| crystal | symmetry | case | theory | remark | result | expt. |
|---|---|---|---|---|---|---|
| Cs2Hg3I8 | Cm | - | SCAN | - | formation energy -0.77 eV/atom | - |
| Na2ZnGe2Se6 | I4/mcm | - | AM05 | - | lattice constant a 7.895 Å; lattice constant c 18.784 Å | a = 7.757, c = 18.734 Å (293 K, diffraction) |
| tetragonal Mn2BaSb2 | I4/mmm | - | optB88-vdW | - | volume 26.8 Å³/atom | - |
| half-Heusler titanium nickel stannide | F-43m | - | HSE06, corrected for spin-orbit coupling | - | formation energy -0.58 eV/atom | - |
| cubic Fe2Ca3Si3O12 | Ia-3d | - | rev-vdW-DF2 | - | bulk modulus 144 GPa | bulk modulus 157 GPa (andradite garnet, adiabatic) |
| CdI2-type TiCl2 | P-3m1 | - | vdW-DF2 | it relaxed far from the starting structure | formation energy -1.72 eV/atom | formation enthalpy -513.8 kJ/mol (298 K) |
| β-silver orthomolybdate | - | - | DFT-PBEsol | of the electrons alone, at long wavelengths | refractive index 2.38; birefringence 0.000 | - |
| calcite calcium carbonate | R-3c | - | hybrid DFT (HSE06) | - | electronic permittivity 2.52 | electronic permittivity 2.182 (calcite, along c, extrapolated from visible refractive index, refractive index dispersion) |
| cubic AlTaNi2 | Fm-3m | - | LAK | - | lattice constant a 6.000 Å | a = 5.96 Å |
| monoclinic Li2SO4·H2O | P2_1 | at the r2SCAN+D4 geometry | DFT (r2SCAN) | of the electrons alone, at long wavelengths | refractive index 1.49; birefringence 0.0333 | refractive index 1.4768 (monoclinic, at 589 nm, middle principal value), size of the birefringence 0.024 (single crystal, at 1064 nm) |
| orthorhombic lithium nickel phosphate | Pnma | - | vdW-DF2 | - | formation energy -2.04 eV/atom | - |
| α′-V2NaO5 | - | - | RPBE | - | electronic permittivity 6.30 | electronic permittivity 3.9 (single crystal, along c, 300 K, oscillator fit to infrared reflectivity) |
| hexagonal Fe2BP3O12 | P6_3/m | - | AM05 | in its own antiferromagnetic order | magnetic moment 0.00 μB/atom | - |
| defect chalcopyrite mercury gallium sulfide | - | - | revPBE | - | formation energy -0.48 eV/atom | - |
| A15 IrNb3 | - | - | BEEF-vdW | - | magnetic moment 0.00 μB/atom | - |
| B2 titanium nickelide | - | - | r²SCAN-L | - | formation energy -0.33 eV/atom | formation enthalpy -15.9 kcal/mol (CsCl type, 298 K) |
| monoclinic KAsSe2 | Cc | - | DFT (r2SCAN) | - | formation energy -0.73 eV/atom | - |
| Tl2BiP2S7 | C2/c | - | DFT-PBE | - | calculated least direct gap 2.15 eV | - |
| cubic praseodymium hexaboride | Pm-3m | - | HSE06+D3 | - | formation energy -0.56 eV/atom | - |
| PrPt2 | Fd-3m | - | vdW-DF3-opt2 | - | lattice constant a 7.776 Å | a = 7.711 Å (MgCu2 type) |
| antifluorite dilithium telluride | - | - | DFT-PBE | - | lattice constant a 6.517 Å | a = 6.51 Å (cF12) |
| tetragonal holmium(III) phosphate | I4_1/amd | - | revPBE+D3 | - | elastic constant C33 358 GPa; elastic constant C44 76.3 GPa; elastic constant C66 17.2 GPa | - |
| C-type lanthanum(III) oxide | - | - | DFT-PBE | - | lattice constant a 11.410 Å | a = 11.286 Å (cubic, powder, 298 K, minority phase in V-Fe-Ti-Cr-La alloy, 2 at% La, XRD Rietveld refinement) |
| millerite (NiS) | R3m | - | DFT-PBE | - | lattice constant a 9.571 Å; lattice constant c 3.145 Å | a = 9.591, c = 3.145 Å (millerite) |
| Zn3In2S6 | P3m1 | on the r2SCAN+rVV10 structure | CAM-B3LYP | - | calculated least direct gap 3.06 eV | band gap 2.8 eV (optical absorption) |
| orthorhombic disodium ditungstate | Cmce | - | B3LYP | - | static dielectric constant 8.9 | static permittivity 8.1 (ceramic, microwave frequency) |
| YAG (Y3Al5O12) | Ia-3d | - | r²SCANh | - | Debye temperature 753 K | Debye temperature 741 K (from elastic constants) |
| BaHgS2 | Pmc21 | - | revTPSS | - | formation energy -1.25 eV/atom | - |
| gallium mononitride | - | - | B3LYP | - | lattice constant a 3.211 Å; lattice constant c 5.230 Å | a = 3.19, c = 5.177 Å (hexagonal, polycrystal, powder X-ray diffraction) |
| wurtz-stannite CdCu2SiS4 | - | - | DFT-PBE | - | volume 19.6 Å³/atom | volume 19.24 Å³/atom (diffraction) |
| rock-salt NaCl | Fm-3m | - | r²SCAN+D3 | of the electrons alone, at long wavelengths | refractive index 1.56; birefringence 0.000 | refractive index 1.54 (rock salt, at 2000 nm) |
| B2 AlPd | Pm-3m | - | r²SCAN-L | - | formation energy -0.81 eV/atom | AlPd (phase not stated): formation enthalpy -39 kcal/mol (298 K) |